We ran LDA on SrIrGe2 (space group R-3m) (remark: without LO-TO splitting) and found that its maximum zone-center phonon frequency (no LO-TO splitting) is 205 cm-1.

When alpha-rhombohedral boron (-1.5% strain applied along the [11-20] axis) is calculated with PBEsol (remark: without LO-TO splitting), the maximum zone-center phonon frequency (no LO-TO splitting) is 1190 cm-1.

When HfNiBi (space group F-43m) is calculated with r²SCAN (remark: without LO-TO splitting), the maximum zone-center phonon frequency (no LO-TO splitting) is 183 cm-1.

When SrCaSb4 (space group P-1) (+0.5% biaxial strain in the (001) plane) is calculated with PBEsol (remark: without LO-TO splitting), the maximum zone-center phonon frequency (no LO-TO splitting) is 173 cm-1.

When KBrI2 (space group P63/mmc) is calculated with LDA (remark: without LO-TO splitting), the maximum zone-center phonon frequency (no LO-TO splitting) is 200 cm-1.

When InS (indium monosulfide) (space group Pnnm) (-4.5% (010) biaxial strain) is calculated with PBEsol (remark: doubtful: it relaxed to a cell whose proportions differ from the given one's by over 8%; without LO-TO splitting), the maximum zone-center phonon frequency (no LO-TO splitting) is 303 cm-1. In experiments on unstrained InS (Pnnm), the highest zone-centre phonon is 317.6 cm⁻¹ (single crystal, 300 K, Raman scattering).

We ran r²SCAN on In5P2AsSb2 (space group R3m) (remark: without LO-TO splitting) and found that its maximum zone-center phonon frequency (no LO-TO splitting) is 312 cm-1.

When AuPt2Sn (space group P4/mmm) is calculated with HSE06 (remark: without LO-TO splitting), the maximum zone-center phonon frequency (no LO-TO splitting) is 158 cm-1.